First-principles data

r²SCAN predicts that Sr3ZrO5 (P-6m2) has an atomic volume of 16.4 A^3/atom.
r²SCAN0 gives rock-salt lithium chloride an atomic volume of 16.6 A^3/atom. In the lab, LiCl (Fm-3m) shows a volume of 17.00 Å³/atom (diffraction).
r²SCAN gives LaNdCo3 (Cmc21) an atomic volume of 19.7 A^3/atom.
r²SCAN predicts that calcium orthosilicate (Pc) has an atomic volume of 14.0 A^3/atom. When Ca2SiO4 (P21/c) is measured, the volume is 12.38 Å³/atom (diffraction).
r²SCAN gives Sc6Os7Al16 (Fm-3m) an atomic volume of 16.2 A^3/atom.
r²SCAN predicts that In<sub>2</sub>MgSr<sub>2</sub>N<sub>4</sub> (C2/m) has an atomic volume of 16.3 A^3/atom.
r²SCAN+rVV10 gives MgSn2Sb2 (P-3m1) (no spin) an atomic volume of 28.6 A^3/atom.
r²SCAN gives AgPtAuO2 (P-3m1) an atomic volume of 14.5 A^3/atom.
r²SCAN+rVV10 gives Hg<sub>5</sub>Ge<sub>8</sub>Bi<sub>7</sub> (P2<sub>1</sub>/m) (nonmagnetic calculation) an atomic volume of 28.3 A^3/atom.
r²SCAN+rVV10 predicts that TiYF<sub>7</sub> (Pmmn) has an atomic volume of 12.1 A^3/atom.
r²SCAN predicts that NiAs-type nickel monotelluride (P6<sub>3</sub>/mmc) has an atomic volume of 18.5 A^3/atom. When NiTe (P63/mmc) is measured, the volume is 18.15 Å³/atom (diffraction).
r²SCAN+rVV10 gives RhCoFeSbAs<sub>4</sub> (Pc) an atomic volume of 16.8 A^3/atom.
r²SCAN+rVV10 predicts that MoSnMg<sub>2</sub>Se<sub>6</sub> (P-1) has an atomic volume of 23.2 A^3/atom.
r²SCAN+U predicts that Mn<sub>4</sub>LiO<sub>8</sub> (Cm) has an atomic volume of 10.5 A^3/atom. In experiments on Mn4LiO8 (P213), the volume is 10.42 Å³/atom (293 K, diffraction).
r²SCAN gives LiCaFeN2 (P21/c) an atomic volume of 11.5 A^3/atom.
r²SCAN predicts that GaSiAsTe (P3m1) (nonmagnetic calculation) has an atomic volume of 27.7 A^3/atom.
r²SCAN+U predicts that VO<sub>2</sub>·H<sub>2</sub>O (C2/c) has an atomic volume of 11.1 A^3/atom.
r²SCAN predicts that Fe<sub>2</sub>NaO<sub>5</sub> (Cmcm) has an atomic volume of 10.4 A^3/atom.
r²SCAN+rVV10 predicts that TaSe (R-3m) has an atomic volume of 21.0 A^3/atom.
r²SCAN gives CoFeMn<sub>2</sub> (P4/nmm) an atomic volume of 12.3 A^3/atom.
GGA-PBEsol predicts that Ru<sub>6</sub>VTi<sub>2</sub>Ge<sub>3</sub> (I4/mmm) has an atomic volume of 13.4 A^3/atom.
r²SCAN gives VCr<sub>4</sub>CuS<sub>8</sub> (F-43m) an atomic volume of 17.7 A^3/atom.
r²SCAN gives IrFeY (Imma) an atomic volume of 17.3 A^3/atom.
r²SCAN predicts that RuGa<sub>2</sub>O<sub>5</sub> (C2/c) has an atomic volume of 10.2 A^3/atom.
r²SCAN+rVV10 gives HfZrO4 (Cmmm) an atomic volume of 12.6 A^3/atom.
r²SCAN+U+rVV10 gives Bi2CoSnO6 (P21/c) an atomic volume of 13.2 A^3/atom.
r²SCAN+U predicts that Ti2WO6 (P42/mnm) has an atomic volume of 10.8 A^3/atom.
r²SCAN predicts that Sc2SiAs (Cmcm) (no spin) has an atomic volume of 19.4 A^3/atom.
r²SCAN predicts that Mo<sub>2</sub>SrO<sub>4</sub> (P4<sub>2</sub>/mmc) has an atomic volume of 16.3 A^3/atom.
r²SCAN gives AlCu<sub>3</sub>Mn<sub>2</sub> (R-3m) an atomic volume of 13.3 A^3/atom.
r²SCAN+rVV10 predicts that Al<sub>2</sub>Te<sub>2</sub>S (P6<sub>1</sub>) has an atomic volume of 29.0 A^3/atom.
r²SCAN+U gives FeRuB<sub>2</sub>O<sub>6</sub> (R-3) an atomic volume of 9.1 A^3/atom.